DFT results

r2SCAN gives marcasite-type OsP2 [Pnnm] (+1% uniaxial strain along [100]) a V/N of 14.8 Å3/atom. As measured, unstrained OsP2 (Pnnm) has a volume of 14.64 Å³/atom (diffraction).
PBEsol predicts that GeSi2N4 [No. 6] (-1.6% uniaxial strain along [001]) has a V/N of 11.0 Å3/atom.
CHGNet 0.3.0+D3(BJ) (machine-learned potential) predicts that Cu2InScO4 [No. 162] (+3% uniaxial strain along [0001]) has a V/N of 13.3 Å3/atom.
PBEsol predicts that TaAs [I41md] has a V/N of 17.1 Å3/atom.
PET-OMat-S (machine-learned potential) gives antiperovskite Cr3GaN [No. 221] (+1% biaxial strain in the (001) plane) a V/N of 11.4 Å3/atom.
r²SCAN+D3(BJ) predicts that LuTaS2Se2 [No. 6] has a V/N of 23.6 Å3/atom.
MACE-MPA-0 (machine-learned potential) gives BeCuO2 [I-42d] a V/N of 9.0 Å3/atom.
PET-OMat-S+D3(BJ) (machine-learned potential) predicts that hexagonal La2O3 [No. 164] (at 3 GPa) has a V/N of 15.8 Å3/atom. In the lab, La2O3 (Ia-3) at ambient pressure shows a volume of 18.62 Å³/atom (diffraction).
MACE-MPA-0 (machine-learned potential) gives SiGe7 [No. 215] a V/N of 22.9 Å3/atom.
PET-OMAD-S+D3(BJ) (machine-learned potential) gives GaAlB2N4 [No. 8] a V/N of 8.1 Å3/atom.
MACE-MPA-0 (machine-learned potential) gives Pb2GeSe3 [No. 156] a V/N of 27.5 Å3/atom.
r2SCAN predicts that Heusler LuAu2In (-1.5% biaxial strain in the (001) plane) has a V/N of 20.2 Å3/atom. In experiments on unstrained LuAu2In (Fm-3m), the volume is 19.84 Å³/atom (diffraction).
PET-MAD-S 1.6 (machine-learned potential) predicts that rock-salt VN [Fm-3m] has a V/N of 8.6 Å3/atom. Experimentally, VN (Fm-3m) has a volume of 8.82 Å³/atom (293 K, diffraction).
PBE predicts that CdMgSSe [No. 156] (+1.5% biaxial strain in the (11-20) plane) has a V/N of 26.7 Å3/atom.
GFN1-xTB (tight binding) predicts that Ru7Co [No. 38] (+1% uniaxial strain along [001]) has a V/N of 13.6 Å3/atom.
PET-OMAD-S+D3(BJ) (machine-learned potential) gives defect chalcopyrite ZnGa2S4 a V/N of 19.6 Å3/atom.